Computed values

Experiment gives Cu2SnS3 (Cc) a volume of 20.06 Å³/atom (293 K, diffraction). Within PBE+D3, monoclinic dicopper tin trisulfide is found to have a cell volume per atom of 19.7 Å³/atom.
In experiments on Tl2Cu2SnS4 (Ibam), the band gap is 1.4 eV (powder). Within r2SCAN+D3, Tl$_{2}$Cu$_{2}$SnS$_{4}$ (Ibam) is found to have a calculated band-gap energy of 0.41 eV.
Within DFT-HSE06, L12-ordered CoPt$_{3}$ is found to have an E$_{form}$ of -0.33 eV/atom.
As measured, TmPt2 (Fd-3m) has a = 7.556 Å (MgCu2 type (C15)). TmPt$_{2}$ (Fd$\bar{3}$m) was studied in rev-vdW-DF2, where its a-axis length equals 7.597 Å.